Bi4Te2S (R-3m), on the lattice of Sb4Te2S | rVV10 | bulk modulus: 53 GPa
MoAl₂ (I4/mmm, tetragonal), on the lattice of CoAl2 | r²SCAN | computed band gap: 0.00 eV [experiment: unstrained MoAl2 (phase not stated): band gap = 0 eV (metallic, no gap)]
AlSb (F4̄3m, cubic) | r²SCAN | volume: 29.5 Å³ per atom [experiment: volume = 28.86 Å³/atom (diffraction)]
KGaSnS₄ (I4̄, tetragonal) | PBEsol+D3(BJ) | shear modulus (Hill average): 10.72 GPa | Young's modulus (Hill average): 27.59 GPa | elastic constant C11: 47.12 GPa | elastic constant C12: 13.46 GPa | elastic constant C13: 13.69 GPa
SnSeTe (I2₁2₁2₁, orthorhombic) | r²SCAN | volume: 36.7 Å³ per atom
Na₃BiAs₆Se₁₂ (P3̄, trigonal) | MS1 | mean electron effective mass: 0.32 electron masses
Ba2BiBr (R-3m), -1% biaxial strain in the (0001) plane | HSE | computed band gap: 1.41 eV
Ba₂Cu₂BiAs (P6̄m2, hexagonal), at 1 GPa | r²SCAN | volume: 27.4 Å³ per atom
Ta8Ru3Zn (P4/mmm) | HSE | volume: 16.5 Å³ per atom
V₄AlGa (Cmmm, orthorhombic) | PET-OMat-S (machine-learned potential) | volume: 14.1 Å³ per atom
NbB2 (P63/mmc) | LDA (VWN) | computed band gap: 0.00 eV [experiment: NbB2 (AlB2 type, P6/mmm): band gap = 0 eV (a metal, no gap)]
LaBaO₂Br (I4mm, tetragonal) | GGA-PBEsol | elastic constant C11: 94.46 GPa | elastic constant C12: 28.85 GPa | elastic constant C13: 16.96 GPa | elastic constant C33: 45.76 GPa | elastic constant C44: 0.18 GPa
CrIr (P4/mmm, tetragonal), on the lattice of VIr | GGA-PBEsol | elastic constant C13: 167.8 GPa | elastic constant C33: 449.0 GPa | elastic constant C44: 204.3 GPa | largest spin moment on one atom: 0.000 μB | Poisson's ratio (Hill average): 0.227 | longitudinal speed of sound in a polycrystal: 5.662 km/s
FeCo₂B (Pnma, orthorhombic), +2.4% biaxial strain in the (010) plane | r²SCAN | lattice constant a: 5.391 Å | lattice constant b: 6.380 Å | lattice constant c: 4.547 Å | density: 7.837 g/cm³ | mean distance to the nearest neighbour: 2.077 Å | shortest distance from Fe to its first shell of neighbours: 2.173 Å
Ti₂CrIr₂CuGa₂ (P4̄m2, tetragonal), P-4m2 order with 33% unlike pairs | MACE-MPA-0 (machine-learned potential) | volume: 14.0 Å³ per atom
Ga2Al4As3Sb3 (P3m1) | r²SCAN+D3(BJ) | volume: 25.7 Å³ per atom
Ge₆SnSSe₆ (R3m, rhombohedral) | GGA-PBEsol | elastic constant C44: 37.15 GPa | Poisson's ratio (Hill average): 0.244 | longitudinal speed of sound in a polycrystal: 3.946 km/s | transverse speed of sound in a polycrystal: 2.295 km/s | elastic Debye temperature: 270.2 K
TiRu₄In (F4̄3m, cubic) | r²SCAN+rVV10 | volume: 15.5 Å³ per atom
Zn₂SnGeAs₄ (Ama2, orthorhombic) | HSE (remark: doubtful: it includes the strain energy of another functional's geometry) | formation energy: -0.21 eV per atom
BaZnBiSb (I4/mmm, tetragonal) | GGA-PBEsol | bulk modulus: 40 GPa
HfZr₂Pt₄Ge₄ (Immm, orthorhombic), on the lattice of HfZr2Ni4Ge4 | GGA-PBEsol | density of states within about 0.4 eV of the Fermi level: 0.280 states/eV per atom | shear modulus (Hill average): 110.5 GPa | Young's modulus (Hill average): 299.4 GPa | Poisson's ratio (Hill average): 0.355 | longitudinal speed of sound in a polycrystal: 5.771 km/s | transverse speed of sound in a polycrystal: 2.735 km/s
Hf₄TiBN₄ (I4/m, tetragonal) | GGA-PBEsol | computed band gap: 0.00 eV
MnCoZn₆ (Fm3̄m, cubic) | WC | density of states within about 0.2 eV of the Fermi level: 0.504 states/eV per atom | spin polarisation near the Fermi level: -19.15 % | largest spin moment on one atom: 2.399 μB
C₃H₂₀N₄O₁₀ (Fmm2, orthorhombic), at 1 GPa | rVV10 | mean electron effective mass: 0.63 electron masses